DFT (PBE) run on cesium selenide (Cs₂Se) [P6₃/mmc, no. 194], 0.5 GPa (remark: without LO-TO splitting) finished: ω_max(Γ) = 103 cm-1
CHGNet 0.3.0+D3(BJ) (machine-learned potential) run on ordered In₀.₇₅Al₀.₂₅N [R3m, no. 160], (0001)-plane biaxial strain: -0.8% finished: elastic strain energy = 1.062 meV atom⁻¹, average of the two in-plane principal stresses (tension taken as positive) = -1.563 GPa
DFT (PBEsol) run on SnVSe₄, 2D form, uniaxial Δa/a_0 = -1%, with a the shortest lattice vector finished: N(E) within ~0.2 eV of E_F = 0.395 states/eV per atom, elastic strain energy = 0.538 meV atom⁻¹, in-plane uniaxial stress (+ tensile, − compressive) = -0.333 N/m
DFT (PBEsol) run on hcp Y [P63/mmc], +1.2% biaxial strain in the (0001) plane finished: lowest q = 0 optical phonon frequency ν_opt (minus sign if imaginary) = 92.64 cm-1
DFT (PBE) run on GaTlMg₁₀ [C2, no. 5], (001)-plane biaxial strain: -3% finished: V/N = 22.0 Å³/atom
DFT (PBEsol) run on β-Si3N4 [P63/m], started as P63/m finished: lowest q = 0 optical phonon frequency ν_opt (minus sign if imaginary) = 174.3 cm-1, ε_∞ (isotropic average) = 4.307, orientationally averaged refractive index in the long-wavelength limit = 2.075, birefringence (n_e − n_o) = 0.019 [measured: electronic permittivity 4, refractive index 2.05 (β, at 589 nm, least principal value)]
DFT (PBEsol) run on Pt₃PdGe₄ [Pm, no. 6] finished: V/N = 16.1 Å³/atom
DFT (PBE) run on MnAs [F-43m] (remark: doubtful: it includes the strain energy of another functional's geometry) finished: ΔE (vs. Pnma phase) = 456.2 meV atom⁻¹
MACE-MPA-0 (machine-learned potential) run on Ga₂InScO₆ [R3, no. 146] finished: V/N = 11.3 Å³/atom
MEAM (force field) run on Cu₂Co₃ [Immm, no. 71], -1.6% [100] uniaxial strain finished: V/N = 11.5 Å³/atom
GLLB-SC run on ZnSnO₂ [P4mm, no. 99], 4 GPa finished: computed E_g (direct) = 1.630 eV
r2SCAN+SOC run on ThCoGa4 [Cmcm], -4.5% uniaxial strain along [001] (remark: doubtful: the k-mesh, or the interpolation on it, may be too coarse) finished: N(E) within ~0.4 eV of E_F = 0.384 states/eV per atom